DFT results

When Rb2BeO2 [Ibam] is calculated with AM05, the volume is 17.9 Å³ per atom.
We ran DFT (PBEsol) on In3AlN2As2 [No. 160] and found that its volume is 20.0 Å³ per atom.
When Cd2Hg3Se5 [No. 160] is calculated with DFT (LDA), the volume is 28.4 Å³ per atom.
We ran MACE-MPA-0 (machine-learned potential) on Sc3In3AlN7 [No. 160] and found that its volume is 11.7 Å³ per atom.
When wolframite-type GaTaO4 (+1.2% isotropic strain within the (001) plane) is calculated with B3LYP, the volume is 11.0 Å³ per atom.
When MgCdSi2P4 [No. 82] is calculated with BEEF-vdW, the volume is 21.5 Å³ per atom.
When BeZn4S3Se2 [No. 160] is calculated with vdW-DF2, the volume is 21.8 Å³ per atom.
We ran DFT (PBEsol) on Al4BAs4Sb [No. 160] and found that its volume is 22.2 Å³ per atom.
When MgFeNi2C [No. 123] is calculated with PET-OMat-S (machine-learned potential), the volume is 10.9 Å³ per atom.
We ran DFT (LDA) on SiGe [No. 187] (under an applied pressure of 6 GPa) and found that its volume is 19.7 Å³ per atom.
We ran DFT (LDA) on SrHOI [No. 186] and found that its volume is 21.0 Å³ per atom.
When Ca2MgO3 [No. 71] is calculated with DFT (r2SCAN), the volume is 12.3 Å³ per atom.
We ran hybrid DFT (HSE06) on InAl3P4 [No. 38] (under an applied pressure of 3 GPa) and found that its volume is 21.0 Å³ per atom.
We ran r2SCAN+SOC on stannite Ag2ZnSiS4 and found that its volume is 20.8 Å³ per atom.
When Pd2AgSn2 [No. 164] is calculated with PET-OMAD-S (machine-learned potential), the volume is 19.2 Å³ per atom.
We ran DFT (PBEsol) on LiNa3I4 [No. 121] and found that its volume is 40.5 Å³ per atom.
When Ga2AlBN4 [No. 156] is calculated with vdW-DF3-opt1, the volume is 9.9 Å³ per atom.
We ran DFT (r2SCAN) on monoclinic WP2 (-3% strain applied along the [100] axis) and found that its volume is 14.4 Å³ per atom. When unstrained WP2 (C2/m) is measured, the volume is 14.60 Å³/atom (diffraction).
When D019 Ni3Sn (-1.6% isotropic strain within the (10-10) plane) is calculated with r2SCAN+rVV10, the volume is 12.2 Å³ per atom. In experiments on unstrained Ni3Sn (P63/mmc), the volume is 12.89 Å³/atom (diffraction).
We ran DFT (r2SCAN) on La4SnSeS2 [I-4m2] and found that its volume is 29.0 Å³ per atom.
We ran DFT (r2SCAN) on Ta8ZrNb3 [No. 12] and found that its volume is 18.4 Å³ per atom.
When Cs2SrCdCl6 [No. 225] (+1.6% isotropic strain within the (110) plane) is calculated with r2SCAN+D4, the volume is 32.7 Å³ per atom.
We ran SevenNet-l3i5 (machine-learned potential) on CdAlGeN3 [No. 4] and found that its volume is 12.5 Å³ per atom.
When Ag3CuCl4 [No. 121] (+1.2% isotropic strain within the (100) plane) is calculated with r2SCAN+rVV10, the volume is 24.0 Å³ per atom.